| Compound | Symmetry | measured | Theory | Remark | Result |
|---|---|---|---|---|---|
| AlB2-type HfB₂ | - | a = 3.142, c = 3.476 Å (hexagonal) | HSEsol | - | lattice parameter along the a axis 3.122 Å; c 3.452 Å |
| CsCl-type TmAu | Pm3̄m | a = 3.52 Å (diffraction) | r2SCAN meta-GGA | - | lattice parameter along the a axis 3.521 Å |
| ZnCo₂O₄ | Fd3̄m | a = 8.087 Å (powder X-ray diffraction) | r²SCAN+D4 | - | lattice parameter along the a axis 8.043 Å |
| NaCl-type NaI | - | a = 6.47 Å (fcc, 298 K) | HSE06 hybrid DFT | - | lattice parameter along the a axis 6.494 Å |
| pyrite-type SiAs₂ | - | a = 6.023 Å (diffraction) | HSE06+D3 | - | lattice parameter along the a axis 5.928 Å |
| CsErZnTe₃ | Cmcm | a = 4.36, b = 16.706, c = 11.534 Å (153 K, diffraction, on the paper's own axes) | DFT (PBE) | - | lattice parameter along the a axis 4.415 Å; lattice constant b 17.347 Å; c 11.668 Å |
| NdIr₂ | Fd3̄m | a = 7.605 Å (C15 Cu2Mg type) | r²SCAN-L | - | lattice parameter along the a axis 7.692 Å |
| C40 NbSi₂ | - | a = 4.79, c = 6.583 Å (hexagonal, powder, X-ray diffraction) | HSE06+D3 | - | lattice parameter along the a axis 4.703 Å; c 6.489 Å |
| defect chalcopyrite CdGa2S4 | I-4 | a = 5.57 Å | r2SCAN meta-GGA | - | lattice parameter along the a axis 5.600 Å; c 10.198 Å |
| orthorhombic Sb₂Se₃ | Pnma | a = 11.68 Å (300 K, on the paper's own axes) | revPBE | it relaxed far from the starting structure | lattice parameter along the a axis 18.098 Å; lattice constant b 4.064 Å; c 11.178 Å |
| KBO₂ | R3̄c | a = 12.76, c = 7.34 Å (X-ray diffraction) | RPBE | - | lattice parameter along the a axis 13.087 Å; c 7.936 Å |
| HgCr2Se4 | Fd-3m | a = 10.753 Å (spinel, 298 K) | vdW-DF-cx | - | lattice parameter along the a axis 10.753 Å |
| L10 FePt | P4/mmm | a = 2.722, c = 3.7 Å (diffraction) | LAK | - | lattice parameter along the a axis 2.783 Å; c 3.765 Å |
| La₅Ge₃ | P6₃/mcm | a = 8.941, c = 6.878 Å | rVV10 | - | lattice parameter along the a axis 9.085 Å; c 6.963 Å |
| rock-salt SrO | - | a = 5.143 Å (diffraction) | r²SCAN0 | - | lattice parameter along the a axis 5.137 Å |
| Sn2P2Se6 | P21/c | a = 6.808, b = 7.682, c = 11.667 Å (single crystal, 293 K, single-crystal X-ray diffraction, on the paper's own axes) | r2SCAN meta-GGA | - | lattice parameter along the a axis 6.892 Å; lattice constant b 7.844 Å; interaxial angle β 124.21 ° |